Simulation summary

| crystal | space group | functional | remark | V/N [Å³/atom] | measured |
|---|---|---|---|---|---|
| hexagonal Co$_3$U$_2$Ge | P6$_3$/mmc, no. 194 | PBEsol | - | 14.0 | - |
| orthorhombic Ca$_3$S$_5$O | Imm2, no. 44 | MACE-MPA-0 (machine-learned potential) | - | 22.9 | - |
| tetragonal Al$_5$NiCo$_2$ | I4mm, no. 107 | r2SCAN | - | 12.4 | - |
| monoclinic AgYCaS$_3$ | P2$_1$/m, no. 11 | r2SCAN | - | 22.3 | - |
| Ca8BiAs3O2 | Amm2 | r2SCAN | - | 23.8 | - |
| monoclinic Ag$_3$CuLaSi$_2$ | Pm, no. 6 | PBEsol | - | 17.7 | - |
| hcp Ni | P63/mmc | PBEsol | - | 10.4 | Ni (Fm-3m): volume = 10.94 Å³/atom (293 K, diffraction) |
| tetragonal Bi$_2$Ca$_5$O$_2$ | P4/mmm, no. 123 | PBEsol | - | 23.6 | - |
| Sr3AlO | Pm-3m | vdW-DF-cx | - | 27.0 | - |
| tetragonal NiRu$_4$V$_3$ | I4/mmm, no. 139 | r2SCAN | - | 13.0 | - |
| monoclinic Ag$_4$Y$_4$Se$_3$STe$_4$ | Pm, no. 6 | PBEsol | - | 25.7 | - |
| cubic SnCa$_6$SiNF | F$\bar{4}$3m, no. 216 | PET-MAD-S 1.6 (machine-learned potential) | - | 22.6 | - |
| monoclinic AlPt$_6$Y$_2$ | C2/m, no. 12 | PET-MAD-S 1.6 (machine-learned potential) | - | 18.0 | - |
| orthorhombic Pd$_2$PtLa$_2$ | Immm, no. 71 | MACE-MPA-0 (machine-learned potential) | - | 23.4 | - |
| monoclinic TaNaOCl$_4$ | C2/m, no. 12 | rev-vdW-DF2 | - | 22.5 | - |
| Sc4Ru2PdGa | R-3m | PBEsol | - | 16.7 | - |
| monoclinic ZnMgC$_2$N$_4$ | P2/m, no. 10 | PET-OMat-S (machine-learned potential) | - | 11.1 | - |
| orthorhombic GaAl$_2$Ir$_6$Ca$_6$ | Immm, no. 71 | PBEsol | - | 20.0 | - |
| monoclinic In$_4$Au$_2$Mg$_3$ | C2/m, no. 12 | MACE-MPA-0 (machine-learned potential) | doubtful: it relaxed to a cell whose proportions differ from the given one's by over 8% | 23.3 | - |
| orthorhombic MgCa$_2$PAs | Cmc2$_1$, no. 36 | HSE06 | - | 24.6 | - |
| tetragonal WNb$_2$Si$_2$ | P4/mbm, no. 127 | MACE-MPA-0 (machine-learned potential) | - | 15.2 | - |
| CsPbInBr4Cl2 | C2 | r2SCAN | - | 40.4 | - |
| Ag8In | I4/mmm | r²SCAN+D3(BJ)-ATM | - | 17.5 | - |
| orthorhombic Cu$_6$Pd$_5$Pt | Cmmm, no. 65 | PBEsol | - | 13.0 | - |